Calculated properties

rhombohedral IrSr2Ge (R3m), in the Sr2NiGe lattice by PBEsol -> resistivity ρ at 300 K 44.5 μΩ-cm
hexagonal AlCuNiZr (P-6m2) by r²SCAN -> resistivity ρ at 300 K 50.0 μΩ-cm
rock-salt TiN (Fm-3m), +1.2% shear strain between [001] and [110] by PBEsol -> resistivity ρ at 300 K 14.1 μΩ-cm [lab value: unstrained TiN (face-centred cubic, Fm-3m): resistivity = 25 μΩ cm (298 K)]
tetragonal AlAg2Au2 (I4/mmm), in the Pd2Ag2Al lattice by PBEsol -> resistivity ρ at 300 K 4.0 μΩ-cm
IrB3 (P-6m2) by PBEsol -> resistivity ρ at 300 K 15.3 μΩ-cm
Na (Im-3m), -1.5% biaxial strain in the (111) plane by PBEsol -> resistivity ρ at 300 K 3.4 μΩ-cm [lab value: unstrained Na (Im-3m): resistivity = 4.77 μΩ cm (polycrystal, 293 K, handbook value)]
Al (Fm-3m), -3.6% uniaxial strain along [111], other dimensions held by PBEsol -> resistivity ρ at 300 K 2.1 μΩ-cm [lab value: unstrained Al (Fm-3m): resistivity = 2.8 μΩ cm (293 K)]
rhombohedral Al9LaSr2 (R-3m), in the Ca2LaAl9 lattice by r²SCAN -> resistivity ρ at 300 K 30.9 μΩ-cm
hexagonal CuPtBa2Sb2 (P-6m2) by PBEsol (remark: doubtful) -> resistivity ρ at 300 K 52.6 μΩ-cm
tetragonal Pd6ZrSc (P4/mmm) by r²SCAN -> resistivity ρ at 300 K 7.2 μΩ-cm
Y2HfP3 (P-3m1) by PBEsol -> resistivity ρ at 300 K 20.5 μΩ-cm
TaAgAl (I4mm) by r²SCAN -> resistivity ρ at 300 K 28.3 μΩ-cm
tetragonal ordered RuGe0.2Si0.8 (P4/mmm) by PBEsol -> resistivity ρ at 300 K 5.0 μΩ-cm
RuPtAgAl3 (Amm2), on the lattice of RuPtCuAl3 by r²SCAN -> resistivity ρ at 300 K 29.3 μΩ-cm
tetragonal Rh6ZrSc (P4/mmm) by PBEsol -> resistivity ρ at 300 K 15.9 μΩ-cm
tetragonal Au4Pt2Ba (I4/mmm) by r²SCAN -> resistivity ρ at 300 K 28.9 μΩ-cm